DFT results

AgAl [P4/nmm], (100) face, thickness t = 7.1 Å by EAM (force field) → surface energy σ 1.07 J/m²
barite (BaSO4) by DFT (r2SCAN) → volume per atom 14.5 Å^3/atom; vs experiment: volume 14.45 Å³/atom (diffraction)
Ti2Co3NiSi4 [C222] by DFT (PBEsol) → electronic density of states near the Fermi level (within about 0.4 eV) 0.676 states/eV per atom
Ag4Al3, (100) film, about 11 Å thick ({211} on the underlying cubic axes) by DFT-LDA → E_vac − E_F 4.65 eV
FeRh3Al2 [P4/mmm] by hybrid DFT (HSE06) → calculated band gap E_g 0.00 eV
TaNb11 [Immm], (001) face, thickness t = 14.8 Å by hybrid DFT (HSE06) → electronic density of states near the Fermi level (within about 0.2 eV) 0.765 states/eV per atom
YGaI4 [C2/m], neutral Y_Ga, 36-atom host supercell by r²SCAN+rVV10 → mean radial displacement of the defect's first coordination shell (positive outward) -0.169 Å, maximum change in position of a host atom 0.226 Å
Mg3Pt4Zn [C2/m], In_Mg (next to 8 Pt and 4 Zn), 1 out of 12 by HSEsol (remark: doubtful) → electronic density of states near the Fermi level (within about 0.4 eV) 0.202 states/eV per atom
PdTe2 [P-3m1], In_Pd, 1 out of 9 by hybrid DFT (HSE06) (remark: doubtful: it includes the strain energy of another functional's geometry) → ΔE_sub 1.17 eV
Ni4Cu3Al [Pmm2], neutral V_Cu (site 3 of 3), 32-atom host supercell by r²SCAN+rVV10 → electronic density of states near the Fermi level (within about 0.4 eV) 0.771 states/eV per atom
LiFeCl4 [I-4], (100) face, thickness t = 11.1 Å by DFT (PBEsol) → largest atomic spin magnetic moment 3.670 Bohr magnetons
β-ZrSi [Cmcm], Cd_Zr, Cd doping level: 25% by PBEsol+SOC → electronic density of states near the Fermi level (within about 0.4 eV) 0.466 states/eV per atom
Mg3CdZn4O8 [P3m1], neutral V_Mg (site 1 of 3), 48-atom host supercell by DFT (PBEsol) (remark: doubtful: the moment doesn't fit the electron count, so bands are partly filled on this k-mesh) → total spin magnetic moment of the cell 1.693 Bohr magnetons, largest atomic spin magnetic moment 0.278 Bohr magnetons
ScTi3 [Pmmn], (001) face, thickness t = 20.9 Å by DFT (PBEsol) → E_vac − E_F 3.47 eV
TaTe5 [Cmcm], 2D slab, 1L by HSE06+D3(BJ) (remark: doubtful: it includes the strain energy of another functional's geometry) → formation enthalpy 0.01 eV per atom
VPd2Ag [P4/mmm], (110) surface, 3.9 Å film by DFT (r2SCAN) → net magnetic moment μ 0.62 Bohr magnetons per atom
ScAuAl [P-62c], Ag_Au (next to 6 Al and 3 Sc), 1 out of 12 by DFT-LDA (remark: doubtful: the cells may differ in a second way, such as a distortion that only some of them made, so their differences needn't come from the stated change) → electronic density of states near the Fermi level (within about 0.4 eV) 0.388 states/eV per atom
HfFe6Zn6 [C2/m], neutral V_Fe (site 2 of 2), 26-atom simulation cell, with respect to the elemental phases by MACE-MPA-0 (machine-learned potential) → defect formation enthalpy ΔH_f 1.14 eV
Ca2ZnO3 [Cmc21] by DFT (PBEsol) → VRH shear modulus G 31.74 GPa, Hill Young's modulus E_H 86.08 GPa, VRH Poisson's ratio 0.356, longitudinal sound velocity v_l (polycrystalline) 6.191 km/s, isotropic aggregate V_S 2.928 km/s
V2MnSn5Si [C2] by DFT (PBEsol) → calculated band gap E_g 0.00 eV
SrTa2O6 [C2/m], (010) face, thickness t = 5.8 Å by r²SCAN+rVV10 → VBM depth below vacuum 6.66 eV
InAl3As2Sb2 [Cmm2], neutral V_In, 32-atom simulation cell, with respect to the elemental phases by DFT (PBEsol) → defect formation enthalpy ΔH_f 2.48 eV
PbCd3Se4 [I-42m] by SOGGA → bulk modulus 48 GPa
CaYCu2Ge2 [P-3m1], (11-20) face, thickness t = 6.3 Å by HISS → electronic density of states near the Fermi level (within about 0.2 eV) 0.508 states/eV per atom